Task: estimate the DFT-r2SCAN result for Ga2N6Na3Sc3 [P-6] (+0.8% isotropic strain within the (0001) plane).
Answer: ΔE vs. the undeformed cell 0.796 meV atom⁻¹ and average in-plane stress (σ_xx + σ_yy)/2 (tensile > 0) 1.293 GPa

Task: estimate the PET-OMAD-S (machine-learned potential) result for Sn3Zn3SeTe5 [P2/m].
Answer: polycrystalline shear modulus in the Voigt-Reuss-Hill approximation 20.48 GPa, Hill-averaged Young's modulus 54.19 GPa, Voigt-Reuss-Hill Poisson ratio ν_VRH 0.323, longitudinal sound speed in the polycrystalline material 3.386 km s⁻¹, polycrystalline transverse sound velocity 1.732 km s⁻¹ and Debye characteristic temperature from elastic data 195.7 K

Task: estimate the SevenNet-l3i5 (machine-learned potential) result for Ag4Ni [Immm].
Answer: formation enthalpy 0.1 eV per atom

Q: What does DFT-PBEsol give for MoRhW2 [R-3m]?
A: The DOS within ~0.2 eV of E_F is 1.117 states/eV per atom and the average Fermi velocity is 3.860 10⁵ m/s.

Task: estimate the DFT-PBEsol result for La2O6ScY [P21/c] (+1.6% isotropic strain within the (001) plane).
Answer: ΔE vs. the undeformed cell 5.827 meV atom⁻¹ and average in-plane stress (σ_xx + σ_yy)/2 (tensile > 0) 4.265 GPa

Task: estimate the DFT-HSE06 result for Co2FeMn3Ni6 [Pmm2] (-2% isotropic strain within the (001) plane).
Answer: DOS within ~0.4 eV of E_F 0.337 states/eV per atom, spin polarisation of the electronic states near the Fermi level -45.37 % and maximum site-projected spin moment 3.706 μ_B

Q: What does AM05 give for alpha-O5V2 [Pmmn] (shear strain of +1.5% between the [001] and [010] directions)?
A: The calculated lowest direct band-gap energy E_dir is 1.960 eV.
Experiment gives unstrained O5V2 (Pmmn) a smallest direct gap of 2.3 eV (powder, diffuse reflectance).

Task: estimate the r²SCAN+rVV10 result for VBSe [R-3m] (on the lattice of NbBSe).
Answer: calculated band gap E_g 0.0 eV

Q: What does DFT-HSE06 give for BeCd2SSe2 [Cm]?
A: The incompressibility is 61 GPa.

Q: What does PET-MAD-S 1.6 (machine-learned potential) give for CdGa4Sb4Se [R3m]?
A: The cell volume per atom is 29 Å³ per atom.

Q: What does PBEsol+DMFT give for Ni4Ta3 [I4/mmm] (+2% strain applied along the [100] axis)?
A: The largest long-lived d-shell local moment in the paramagnetic state is 0.043 μ_B, the maximum equal-time d-shell moment is 1.043 μ_B and the quasiparticle mass enhancement is 1.137.

Task: estimate the DFT-PBEsol result for Co7Ni2 [Immm] (+2% isotropic strain within the (100) plane).
Answer: lattice constant a 2.417 angstrom, unit cell dimension b 3.541 angstrom, unit-cell edge length c 22.50 angstrom, mass density 9.137 g/cm^3, average nearest-neighbor distance 2.417 angstrom and minimum distance from Co to its nearest neighbors 2.417 angstrom

Task: estimate the vdW-DF2 result for CrPt5 [P4/mmm] (-0.5% biaxial strain in the (001) plane) (remark: doubtful).
Answer: ΔE vs. the undeformed cell 0.610 meV atom⁻¹ and average in-plane stress (σ_xx + σ_yy)/2 (tensile > 0) -1.344 GPa

Task: estimate the DFT-r2SCAN result for CoFe2Mn3 [P2/m] (-1% isotropic strain within the (010) plane) (remark: doubtful).
Answer: DOS within ~0.4 eV of E_F 1.083 states/eV per atom and maximum site-projected spin moment 2.497 μ_B

Q: What does SevenNet-l3i5 (machine-learned potential) give for Zn2CoSn [P63/mmc] (remark: without LO-TO splitting)?
A: The ω_max(Γ) is 221 cm⁻¹.

Task: estimate the DFT-r2SCAN result for ordered Sr0.75Ca0.25O [Pm-3m].
Answer: cell volume per atom 17 Å³ per atom

Q: What does HSE06+D3 give for CO2 [P42/mnm] (pressure: 2 GPa) (remark: doubtful: two programs disagree under rVV10)?
A: The hole conductivity effective mass (directional harmonic mean) is 2.524 m0.

Task: estimate the DFT-r2SCAN result for FeMn4Pd4 [C2/m] (remark: not the ground state; doubtful: it relaxed to a cell whose proportions differ from the given one's by over 8%).
Answer: DOS within ~0.2 eV of E_F 0.427 states/eV per atom, spin polarisation of the electronic states near the Fermi level -30.17 % and maximum site-projected spin moment 4.185 μ_B

Task: estimate the DFT-PBEsol result for Ag2CaGeS3Se [P21].
Answer: average electron effective mass 0.49 m0

Q: What does DFT-PBEsol give for F6K2LaNa [I4/m] (+1.5% isotropic strain within the (001) plane)?
A: The calculated lowest direct band-gap energy E_dir is 6.276 eV.

Task: estimate the PET-OMat-S (machine-learned potential) result for PdSe [R-3m] (remark: doubtful: it includes the strain energy of another functional's geometry).
Answer: formation enthalpy -0.2 eV per atom

Task: estimate the DFT-PBEsol result for Al3Co2Ru [P4/mmm].
Answer: cell volume per atom 12 Å³ per atom

Task: estimate the r²SCAN+D3(BJ)-ATM+SOC result for C8H8O2Te2 [P-1] (pressure: 6 GPa).
Answer: DOS within ~0.4 eV of E_F 0.081 states/eV per atom

Task: estimate the DFT-PBEsol result for Fe2Al3Ga [C2].
Answer: softest optical mode frequency at q = 0 (negative if unstable) 111.8 cm⁻¹